Calculated properties

* ordered Sn0.5Si0.5C (P3m1, No. 156): PBE elastic stiffness constant C13 56.06 GPa, elastic stiffness constant C33 386.7 GPa, elastic stiffness constant C44 94.92 GPa
* Ge3C (P3m1, No. 156), pressure: 12 GPa: PBE near-Fermi-level density of states (DOS, window half-width ≈ 0.2 eV) 0.174 states/eV per atom
* Hg2Mn4Se5Te (P3m1): SevenNet-l3i5 (machine-learned potential) lowest ω_opt(Γ) (< 0 if imaginary) 16.75 cm^-1
* NdAlGe (I41md, No. 109): PBE magnetic moment per atom 1.2 μ_B/atom [expt.: saturation moment per atom 0.9367 μB (tetragonal LaPtSi type, 1.8 K, high-field magnetisation)]
* zirconium disulfide (ZrS2) (P42/nmc, No. 137): PBEsol (remark: doubtful) average electronic part of the relative permittivity 15.35, zero-frequency electronic refractive index (directional average) 3.918 [expt.: ZrS2 (CdI2 type, P-3m1): electronic permittivity 9.23 (in the basal plane, 298 K, infrared reflectance); ZrS2 (P-3m1): refractive index 1.74 (along c)]
* InBPAs (Pm, No. 6): r2SCAN (remark: doubtful: so small a gap may close between the k-points) calculated Eg 0.1 eV
* senarmontite (antimony(III) oxide), +1% equibiaxial strain in (001): rev-vdW-DF2 (remark: doubtful) harmonic mean of the directional hole effective masses 2.149 m₀
* YSc2N3 (Immm), at 6 GPa: PBE volume 12 Å3/atom
* Sb2S3 (R-3m), +1% biaxial strain in the (0001) plane, other dimensions held: PBE+D3(BJ) mean distance to the closest neighbouring atom 2.715 Å, shortest Sb–neighbor distance in the first coordination shell 2.674 Å, distance from Sb to its farthest first-shell neighbor 2.880 Å
* niobium phosphide (NbP) (F-43m, No. 216): PBE mass per unit volume 4.739 g/cc, mean distance to the closest neighbouring atom 2.416 Å, length of lattice vector a 5.579 Å, shortest interatomic distance involving Nb 2.416 Å [expt.: NbP (tetragonal, I41md): density 6.5 g/cm³ (298 K)]
* Pb3HfZrTiO9 (P3m1, No. 156), +2% equibiaxial strain in (0001): PBEsol CBM effective mass 0.51 m₀
* Ge3Si3N8 (Imm2), -0.75% biaxial strain in the (001) plane: PBEsol length of lattice vector a 5.609 Å, cell parameter along the b axis 5.632 Å, unit-cell parameter c 8.060 Å, mass per unit volume 5.402 g/cc, mean distance to the closest neighbouring atom 1.856 Å, shortest Ge–neighbor distance in the first coordination shell 1.857 Å
* iron platinum (FePt) (Pm-3m, No. 221): PBEsol (remark: not the ground state) volume 14 Å3/atom [expt.: FePt (P4/mmm): volume 13.70 Å³/atom (diffraction)]
* SrB6 (Pm-3m): PBEsol volume 10 Å3/atom
* WMo2 (P-3m1, No. 164), +0.5% equibiaxial strain in (0001): PET-MAD-S 1.6 (machine-learned potential) E(ε) − E(0) 0.924 meV atom⁻¹, average in-plane normal stress (+ tensile, − compressive) 1.868 GPa
* CdZnTiSe4 (I-4, No. 82), -1.5% equibiaxial strain in (001): PBEsol volume 25 Å3/atom
* Zr2Ge2TeO (P4mm, No. 99), pressure: 5 GPa: MACE-MPA-0 (machine-learned potential) volume 18 Å3/atom
* wurtzite indium antimonide (P63mc, No. 186): PBEsol+D3(BJ)+SOC calculated Eg 0.0 eV [expt.: InSb (sphalerite, F-43m): band gap 0.18 eV (at Γ)]
* Zr3CN2 (C2/m): r2SCAN volume 12 Å3/atom
* A-type yttria, +2% equibiaxial strain in (11-20): PBE0@PBE calculated Eg 6.7 eV [expt.: unstrained Y2O3 (Ia-3): band gap 5.6 eV (approximate)]
* Ag3Cu3Sn2 (Amm2, No. 38), (010) biaxial strain, ε∥ = +2%, ε⊥ = 0: PET-OMat-S (machine-learned potential) E(ε) − E(0) 7.570 meV atom⁻¹, average in-plane normal stress (+ tensile, − compressive) 3.298 GPa
* ordered Sn0.2Si0.8C (R3m, No. 160), +1.2% equibiaxial strain in (11-20): PBEsol harmonic mean of the directional hole effective masses 0.594 m₀, E(ε) − E(0) 4.808 meV atom⁻¹, average in-plane normal stress (+ tensile, − compressive) 5.632 GPa
* MgZn2O3 (Cmc21), +1.6% uniaxial strain along [010]: PBE distance from Mg to its farthest first-shell neighbor 1.998 Å, avg. transverse strain εT -0.549 %
* Pb2TiSnO6 (Pmm2, No. 25), +0.75% equibiaxial strain in (001): PBEsol length of lattice vector a 4.028 Å, cell parameter along the b axis 7.995 Å, unit-cell parameter c 4.109 Å, mass per unit volume 8.495 g/cc, mean distance to the closest neighbouring atom 2.052 Å, shortest Ti–neighbor distance in the first coordination shell 1.775 Å
* L12 Fe3Ga, uniaxial strain ε = +1.5% along [001]: PBEsol magnetic moment per atom 1.7 μ_B/atom
* Ta5NbN6 (Cm, No. 8), pressure: 20 GPa: SCAN near-Fermi-level density of states (DOS, window half-width ≈ 0.4 eV) 0.095 states/eV per atom
* Al6N5As (Cm, No. 8): r2SCAN E_form -1.2 eV atom⁻¹
* AuTe2I (Pmma, No. 51), [010]–[100] shear strain: +3%: PBEsol (remark: doubtful) near-Fermi-level density of states (DOS, window half-width ≈ 0.2 eV) 0.117 states/eV per atom
* ordered ZnS0.5Se0.5 (P-4m2, No. 115), (001) biaxial strain, ε∥ = +1.5%, ε⊥ = 0: HSE06@PBE calculated Eg 2.4 eV
* InGa3Al3As7 (Cm, No. 8): PET-OMAD-S (machine-learned potential) (remark: without LO-TO splitting) ω_max(Γ) 358 cm^-1
* ordered Mg0.75Zn0.25O (P-43m, No. 215), -1.5% equibiaxial strain in (001): PBE+D3(BJ) volume 12 Å3/atom
* AuHO2, ultrathin sheet: PBE (remark: doubtful) EA 5.1 eV